DFT results

Sn4SiGe5 (Imm2, No. 44), -1.5% biaxial strain in the (001) plane; DFT-r2SCAN; average volume per atom: 26.8 A^3/atom
In2GaBSb4 (Pm, No. 6); PET-OMat-S (machine-learned potential); average volume per atom: 29.5 A^3/atom
VCoSi (F-43m, No. 216), +3% uniaxial strain along [001]; AM05; average volume per atom: 13.1 A^3/atom [observed: unstrained VCoSi (Pnma): volume 12.23 Å³/atom (293 K, diffraction)]
Ga2AlPAs2 (I-4m2, No. 119), +1% biaxial strain in the (001) plane; optB88-vdW; average volume per atom: 23.1 A^3/atom
CsRb (P4/mmm, No. 123), +3% biaxial strain in the (100) plane; DFT (LDA); average volume per atom: 93.3 A^3/atom
LuGaAl2O6 (Cm); DFT-PBE; average volume per atom: 11.6 A^3/atom
NaNbO3 (Amm2); DFT-PBEsol; average volume per atom: 12.4 A^3/atom [observed: NaNbO3 (Pbcm): volume 11.88 Å³/atom (diffraction)]
Tl2CdSnTe4 (I-42m, No. 121), +1.5% uniaxial strain along [110]; DFT-PBE; average volume per atom: 34.8 A^3/atom [observed: unstrained Tl2CdSnTe4 (I-42m): volume 32.02 Å³/atom (175 K, diffraction)]